Computed values

| formula | symmetry | experiment | theory | bulk elastic modulus [GPa] |
|---|---|---|---|---|
| tetragonal CsNaTe | P4/nmm | - | r2SCAN | 16 |
| cubic Zr$_{31}$TcN$_{32}$ | Pm-3m | - | PBEsol | 272 |
| tetragonal ZrPt$_8$ | I4/mmm | - | r2SCAN | 254 |
| rhombohedral Sc$_2$SbS | R-3m | - | r2SCAN | 84 |
| tetragonal BaMg$_2$F$_6$ | P4/mmm | - | r2SCAN | 80 |
| monoclinic SrZrGe$_2$O$_7$ | C2 | - | r2SCAN | 119 |
| monoclinic Na$_5$H$_{13}$C$_4$P$_2$O$_{16}$ | C2/c | - | r2SCAN | 36 |
| trigonal PbCu$_3$S$_4$ | P3m1 | - | r2SCAN | 63 |
| Mo2Ga2C | P63/mmc | bulk modulus 139 GPa (synchrotron X-ray diffraction in a diamond anvil cell) | PBEsol | 167 |
| tetragonal ScHfSn | P4/nmm | - | LDA | 95 |
| orthorhombic Hf$_{24}$ZnGe$_{15}$ | Imm2 | - | r2SCAN | 141 |
| hexagonal Y$_5$Sb$_3$ | P6$_3$/mcm | - | PBEsol | 73 |